First-principles data

Compound, Symmetry, Case, Functional, Remark, Result, measured
Ba2I3Br, P-4m2, -, AFQMC, -, cohesive energy 3.764 eV/atom, -
calcium rhodium cobalt phosphide CaRhCoP2, I-4m2, -, DFT-HSE06, without LO-TO splitting, top optical phonon 350 cm-1, -
Nb-Ru compound Nb5Ru3, P4/mmm, -, MACE-MPA-0 (machine-learned potential), doubtful: the cell is unstable against strain in DFT, bulk modulus 218 GPa, -
Mg4SSeTe2, R3m, -, DFT-PBEsol, -, hole mass (harmonic mean over directions) 0.478 m_e, -
TaB2, R-3m, -, r2SCAN+rVV10, -, density of states within about 0.2 eV of the Fermi level 0.363 states/eV per atom; mean Fermi velocity 6.258 10⁵ m/s, -
zinc manganese phosphide ZnMnP, P4/nmm, -, PBEsol+DMFT, -, largest lasting moment of a d shell in the paramagnet 1.931 μB; largest instantaneous moment of a d shell 2.580 μB, -
Zr-In compound ZrIn6, Fm-3m, -, DFT-HSE06, -, bulk modulus 59 GPa, -
Sr2Au4ZnAgAl4, C2/m, -, PET-OMat-S (machine-learned potential), -, transverse speed of sound in a polycrystal 1.889 km/s; elastic Debye temperature 226.4 K, -
Sr4BrCl7, Pm, -, DFT (LDA), -, energy of mixing from SrBr2 and SrCl2 in the Pnma structure 8.022 meV/atom, -
TaNb2Si3C6, P3m1, -, MS2, -, density of states within about 0.4 eV of the Fermi level 0.307 states/eV per atom, -
Ta-Pt compound TaPt, P4/nmm, -, MS-PBEl, -, volume 16.4 Å³/atom, -
titanium aluminum carbide Ti2AlC, R-3m, -, r2SCAN+SOC, -, density of states within about 0.2 eV of the Fermi level 0.326 states/eV per atom; mean Fermi velocity 4.364 10⁵ m/s, -
SeO2, P212121, -, B1WC, -, calculated band gap 4.67 eV, -
cobalt bismuth selenide CoBiSe, Pmn21, -, PET-OMat-S (machine-learned potential), -, lowest optical phonon at the zone centre (negative if imaginary) 76.59 cm⁻¹, -
Hf-Ti-Nb-Sn compound HfTiNbSn, P4mm, -, DFT-PBEsol, -, elastic Debye temperature 295.4 K, -
NaLuAs2O7, C2, -, DD-RSH-CAM, -, calculated smallest direct gap 8.240 eV, -
Cs2CaMgAs2, P-4m2, -, DFT-HSE06, without LO-TO splitting, top optical phonon 242 cm-1, -
RbCO3, R-3c, -, r2SCAN+SOC, "doubtful: the average over energy may be far from the value at the Fermi level itself, and can even change the other way", density of states within about 0.2 eV of the Fermi level 1.104 states/eV per atom, -
magnesium cadmium zinc telluride MgCd2ZnTe4, R3m, -, DFT (LDA), -, volume 31.8 Å³/atom, -
Mg3Zn2Se5, I-4m2, -, M05-2X, -, calculated band gap 5.23 eV, -
rubidium sodium scandium selenide RbNa2Sc3Se6, Cm, -, HSE12, without LO-TO splitting, top optical phonon 299 cm-1, -
RbGeH3, P21/m, -, DFT-PBEsol, -, volume 17.6 Å³/atom, -
Zr-Ta-Ga compound ZrTa2Ga4, I4/mmm, -, DFT-r2SCAN, -, density of states within about 0.2 eV of the Fermi level 0.223 states/eV per atom, -
lanthanum lutetium sulfide LaLuS2, R-3m, -, SevenNet-l3i5 (machine-learned potential), -, shear modulus (Hill average) 38.82 GPa; Young's modulus (Hill average) 103.2 GPa; elastic constant C11 143.6 GPa; elastic constant C12 62.90 GPa; elastic constant C13 89.75 GPa; elastic constant C33 136.4 GPa, -
rhodium cadmium antimonide Rh3Cd2Sb, P-3m1, with the lattice vectors of Rh3Zn2Sb, DFT-r2SCAN, -, lowest optical phonon at the zone centre (negative if imaginary) 114.8 cm⁻¹, -
Rh-Co-Ga compound Rh3CoGa2, P-3m1, -, DFT-PBEsol, -, volume 13.1 Å³/atom, -
Hf-Fe-Al compound Hf3FeAl4, P4/mmm, -, PBEsol+SOC, -, calculated band gap 0.00 eV, -
anticotunnite Li2O, -, -, rigid-ion Morse (force field), -, volume 7.8 Å³/atom, Li2O (Fm-3m): volume = 8.23 Å³/atom (diffraction)
titanium vanadium silicide Ti2VSi2, P4/mbm, uniaxial [110] strain of -0.5%, HISS, -, volume 14.0 Å³/atom, -
aluminum niobium oxide AlNbO4, Cmmm, -, DFT-r2SCAN, -, volume 10.3 Å³/atom, -
BeZn3S4, P3m1, -, vdW-DF3-opt2, -, hole mass (harmonic mean over directions) 0.480 m_e, -
SrSnSe2, R-3m, -, MS-B86bl, -, hole mass (harmonic mean over directions) 0.371 m_e, -